At the GGA-PBE level, In2GaP3 in I-4m2 (-3% biaxial strain in the (001) plane) (remark: without LO-TO splitting) shows a maximum zone-center phonon frequency (no LO-TO splitting) of 349 cm^-1.
At the BLYP level, ZrVTi$_{2}$Si$_{4}$ in Pmmm (remark: doubtful: it includes the strain energy of another functional's geometry) shows a heat of formation of -0.16 eV per atom.
According to PBE+D3, SiO$_{2}$ in C2/c (-2.25% biaxial strain parallel to (001)) has an effective mass of electrons of 0.52 m_e. In the lab, SiO2 (amorphous) shows an electron mass of 0.5 m_e (film, tunnelling effective mass, thermally grown thin oxide, Fowler-Nordheim tunnelling).
At the GGA-PBEsol level, Y2ScGaN4 in Cm shows a heat of formation of -1.37 eV per atom.
At the r²SCAN level, ScAlO3 in R-3c (at 15 GPa) shows a volume of 8.8 Å³/atom. In experiments on ScAlO3 (Pnma) at ambient pressure, the volume is 9.30 Å³/atom (283 K, diffraction).
According to r²SCAN, B1 LaN (+4.5% [110]/[001] shear strain) has a mean nearest-neighbor separation of 2.650 Å, a distance from nitrogen to the closest atom in its first coordination shell of 2.650 Å and a longest N bond length in the first coordination shell of 2.651 Å.
According to r²SCAN+rVV10, HfZrSnO6 in P3m1 (at 10 GPa) has an effective mass of electrons of 0.75 m_e.
According to CHGNet 0.3.0 (machine-learned potential), HfWCo in Fmmm (-1.5% biaxial strain parallel to (100)) has a volume of 15.5 Å³/atom.
According to GGA-PBE, FeB-type TiSi in Pnma (+2.4% biaxial strain in the (100) plane) has a longest Si bond length in the first coordination shell of 2.768 Å and a (100) out-of-plane strain of -1.980 %.
At the r²SCAN level, ScInAlN$_{3}$ in Imm2 shows a harmonic mean of the directional hole effective masses of 0.522 m_e.
According to CHGNet 0.3.0 (machine-learned potential), VTaO$_{4}$ in R$\bar{3}$m has a volume of 10.2 Å³/atom.
At the PBE+U level, FeCo2WO6 in P1 shows a heat of formation of -1.67 eV per atom.